{"compound": "tetragonal GdIr2Si2", "space_group": "I4/mmm, No. 139", "system": "under biaxial strain of -2% in the (001) plane", "method": "MGGAC", "magnetic moment [μB/atom]": 0.00}
{"compound": "CsAcTeSe", "space_group": "R3m", "method": "DFT (PBEsol)", "remark": "doubtful", "orientationally averaged effective hole mass (harmonic average) [m0]": 0.658}
{"compound": "AuAg2", "space_group": "C2/m", "method": "DFT (r2SCAN)", "density of states within about 0.2 eV of the Fermi energy [states/eV per atom]": 0.244}
{"compound": "VW", "space_group": "Cmme", "method": "OFR2", "density of states within about 0.2 eV of the Fermi energy [states/eV per atom]": 0.798, "average Fermi velocity [10⁵ m/s]": 4.747}
{"compound": "epsilon-Cu3Sn", "space_group": "Pmmn", "method": "DFT (r2SCAN)", "cell volume per atom [Å^3/atom]": 14.0, "measured": "volume = 14.05 Å³/atom (diffraction)"}
{"compound": "rhombohedral Ta3Cr2", "space_group": "R-3m, No. 166", "method": "PET-OMat-S (machine-learned potential)", "minimum optical phonon frequency ω_min at the Γ point (imaginary modes negative) [cm⁻¹]": 131.8}
{"compound": "MgZnSn2As4", "space_group": "Pc", "method": "DFT (PBEsol)", "remark": "without LO-TO splitting", "highest phonon wavenumber at q = 0 (without LO–TO splitting) [cm⁻¹]": 294}
{"compound": "rhombohedral Cd2Hg2ZnS5", "space_group": "R3m, No. 160", "system": "under biaxial strain of +0.75% in the (0001) plane", "method": "Stillinger-Weber (force field)", "remark": "without LO-TO splitting", "highest phonon wavenumber at q = 0 (without LO–TO splitting) [cm⁻¹]": 440}
{"compound": "coesite (silicon dioxide)", "space_group": "C2/c, No. 15", "system": "under biaxial strain of +1% in the (010) plane", "method": "vdW-DF3-opt1", "cell volume per atom [Å^3/atom]": 11.7, "measured": "unstrained SiO2 (C2/c): volume = 11.39 Å³/atom (diffraction)"}
{"compound": "tetragonal TaIr", "space_group": "P4/mmm, No. 123", "method": "DFT (r2SCAN)", "cell length a [Å]": 2.871, "c [Å]": 3.842, "mass density [g/cm3]": 19.56, "avg. NN distance rNN [Å]": 2.795, "minimum first-shell distance around Ta [Å]": 2.795, "longest Ta–neighbour distance in the first coordination sphere [Å]": 2.871}
{"compound": "tetragonal Ti4Cr4CN3", "space_group": "I4mm, No. 107", "method": "DFT (r2SCAN)", "cell volume per atom [Å^3/atom]": 10.4}
{"compound": "rhombohedral elemental antimony", "space_group": "R-3m, No. 166", "system": "+3% biaxial strain parallel to (10-10), zero out-of-plane strain", "method": "WC", "theoretical band gap [eV]": 0.00, "measured": "unstrained Sb (amorphous): band gap = 0.1 eV"}
{"compound": "stannite CuMn2InSe4", "system": "-2.25% biaxial strain parallel to (001), zero out-of-plane strain", "method": "DFT (r2SCAN)", "magnetic moment [μB/atom]": 0.00}
{"compound": "rhombohedral YMgNS", "space_group": "R-3m, No. 166", "method": "DFT (r2SCAN)", "theoretical band gap [eV]": 2.26}
{"compound": "tetragonal AgCuTl2Se4", "space_group": "I-42m, No. 121", "method": "TPSS", "density of states within about 0.4 eV of the Fermi energy [states/eV per atom]": 0.224}
{"compound": "orthorhombic CsMg3ZnPAs2", "space_group": "Pmm2, No. 25", "method": "DFT (r2SCAN)", "theoretical band gap [eV]": 1.48}
{"compound": "FrZnI3", "space_group": "P63/mmc", "method": "hybrid DFT (HSE06)", "cell volume per atom [Å^3/atom]": 42.2}
{"compound": "awaruite (Ni3Fe)", "system": "uniaxial strain ε = -1% along [110]", "method": "DFT (r2SCAN)", "density of states within about 0.2 eV of the Fermi energy [states/eV per atom]": 0.587, "average Fermi velocity [10⁵ m/s]": 3.883, "DOS spin polarization near EF [%]": -55.57, "maximum spin magnetic moment on a single atom [μB]": 3.206, "strain energy Es [meV/atom]": 1.075, "uniaxial stress (tension positive) [GPa]": -3.159, "measured": "unstrained Ni3Fe (Pm-3m): ordered moment = 3 μB (for Fe, ordered alloy, approximate value, neutron scattering)"}
{"compound": "rhombohedral Rh (metallic rhodium)", "space_group": "R-3m, No. 166", "method": "GFN1-xTB (tight binding)", "total energy with respect to the face-centered cubic phase [meV/atom]": 32.34}
{"compound": "tetragonal InGaAl2N4", "space_group": "I-4, No. 82", "method": "LDA (VWN)", "theoretical band gap [eV]": 2.10}
{"compound": "ZrTi2Ga4", "space_group": "I4/mmm", "method": "DFT-LDA", "remark": "doubtful: it includes the strain energy of another functional's geometry", "formation energy from the elements [eV atom⁻¹]": -0.59}
{"compound": "2H-aluminium nitride", "system": "under biaxial strain of -1.5% in the (11-20) plane", "method": "revTPSS", "theoretical min. direct gap [eV]": 4.195, "measured": "unstrained AlN (wurtzite, P63mc): band gap = 6.2 eV (300 K, direct)"}
{"compound": "tetragonal RuPd2NiGe2", "space_group": "P-4m2, No. 115", "method": "DFT (r2SCAN)", "cell length a [Å]": 3.675, "c [Å]": 6.396, "mass density [g/cm3]": 9.954, "avg. NN distance rNN [Å]": 2.428}
{"compound": "cubic Li2PtIn", "space_group": "F-43m, No. 216", "method": "rSCAN", "formation energy from the elements [eV atom⁻¹]": -0.62}
{"compound": "tetragonal Cd4SSe2Te", "space_group": "P-4m2, No. 115", "system": "under 2 GPa pressure", "method": "hybrid DFT (HSE06)", "minimum optical phonon frequency ω_min at the Γ point (imaginary modes negative) [cm⁻¹]": 31.17}
{"compound": "TaTiN", "space_group": "P4/nmm", "method": "DFT (r2SCAN)", "remark": "without LO-TO splitting", "highest phonon wavenumber at q = 0 (without LO–TO splitting) [cm⁻¹]": 526}
{"compound": "cubic ZrMoW4", "space_group": "F-43m, No. 216", "method": "DFT (r2SCAN)", "mass density [g/cm3]": 14.52, "avg. NN distance rNN [Å]": 2.801, "cell length a [Å]": 7.501, "average distance from the Mo site to its 16 nearest neighbors [Å]": 3.144}
{"compound": "trigonal CaLaAg2As2", "space_group": "P-3m1, No. 164", "system": "lattice fixed to that of CaLaPd2As2", "method": "hybrid DFT (HSE06)", "theoretical band gap [eV]": 0.00}
{"compound": "monoclinic NiAgCu2", "space_group": "P2/m, No. 10", "method": "revTPSS", "theoretical band gap [eV]": 0.00}
{"compound": "CdSiAsP", "space_group": "I212121", "system": "on the lattice of ZnSiAsP", "method": "DD-r2SCANH", "theoretical band gap [eV]": 2.00}
{"compound": "cubic V2MnFe", "space_group": "Fm-3m, No. 225", "method": "revTPSS", "magnetic moment [μB/atom]": 0.12}
{"compound": "tetragonal KZnP", "space_group": "P4/nmm, No. 129", "method": "hybrid DFT (HSE06)", "theoretical min. direct gap [eV]": 1.038}